Computed values

sodium orthostannate (P1̄), -1% strain applied along the [001] axis
functional: DFT (PBE)
volume: 16 Å³/atom
experiment: unstrained Na4SnO4 (P-1): volume 15.05 Å³/atom (293 K, diffraction)

Ca₂ZrTiO₆ (Fm3̄m)
functional: r2SCAN meta-GGA
volume: 13 Å³/atom

BST50 (P4mm), (001) plane strained biaxially by -1.6%
functional: rigid-ion Morse (force field)
remark: doubtful
volume: 12 Å³/atom

wurtzite cadmium selenide
functional: DFT-LDA
volume: 27 Å³/atom
experiment: volume 28.05 Å³/atom (diffraction)

Sb2Te3 (R-3m), at 1 GPa
functional: PBE+D3
volume: 32 Å³/atom
experiment: Sb2Te3 (R-3m) at ambient pressure: volume 31.97 Å³/atom (302 K, diffraction)

MoSeTe (R3m), (0001) plane strained biaxially by -2.4%
functional: DFT-LDA
volume: 21 Å³/atom

zinc-blende aluminum phosphide (F4̄3m), +1.5% strain applied along the [001] axis
functional: GFN1-xTB (tight binding)
volume: 22 Å³/atom

Co4NiSi10 (I4/mmm)
functional: SevenNet-l3i5 (machine-learned potential)
volume: 13 Å³/atom

CoSe (P63/mmc), +0.5% uniaxial strain along [0001]
functional: DFT (PBEsol)
volume: 14 Å³/atom
experiment: unstrained CoSe (P63/mmc): volume 15.12 Å³/atom (diffraction)

IrNiSi₂ (Pm)
functional: DFT (PBEsol)
volume: 13 Å³/atom

ordered In₀.₇₅Ga₀.₂₅Sb (P4̄3m)
functional: DFT (PBE)
volume: 35 Å³/atom

Bi₆TeSe₅ (P3m1), (0001) plane strained biaxially by -1%
functional: PBE+D3(BJ)
volume: 30 Å³/atom